Formula	Symmetry	Case	experiment	Method	Remark	Calculated Eg (direct) [eV]
HfTiO4	P-4m2	on the lattice of HfZrO4	-	HSEsol	-	3.647
Pb7Bi4Se13	C2/m, #12	-	band gap = 0.29 eV (monoclinic)	GGA-PBEsol	-	0.404
Ga4NP3	P-4m2, #115	-	-	DFT-LDA	-	0.376
Sr2PdO3	Immm	-0.75% biaxial strain in the (100) plane	-	GGA-PBE	-	0.559
2H-MoTe2	P6_3/mmc, #194	+3.6% uniaxial strain along [1-100]	unstrained MoTe2 (P63/mmc): smallest direct gap = 1.06 eV (spectroscopic ellipsometry)	GGA-PBE	-	0.847
tetragonal BaO2	I4/mmm, #139	-	-	DFT-LDA	-	2.034
RbOH	P21/m	+1.6% biaxial strain in the (001) plane, other dimensions held	-	B3LYP	-	4.870
B5AlN6	R3, #146	-	-	GGA-PBE	-	5.653
TiO2	P2_1/c, #14	on the lattice of HfO2	unstrained TiO2 (anatase, I41/amd): smallest direct gap = 3.5 eV	r²SCAN	doubtful: a control may not isolate what it is meant to, or may not be quite as described	3.073
ZnSn3O4	P4mm, #99	-	-	HSE06@PBE	-	2.302
HfGeTi2O8	P422, #89	-	-	GGA-PBE	-	0.554
TiF2Br2	Cmmm	+1.6% biaxial strain in the (010) plane	-	optB88-vdW	-	0.610
MoSSe	-	2D sheet, +1.6% uniaxial strain in its plane, at right angles to a shortest lattice vector, other dimensions held	-	GGA-PBE	-	1.477
Pb2AlTaO6	P4/mmm, #123	-	-	GGA-PBE	-	1.561
SrAl2TiO6	R32, #155	-	-	HSE	-	3.266
In2GaP3	P3m1, #156	-	-	WC	-	0.474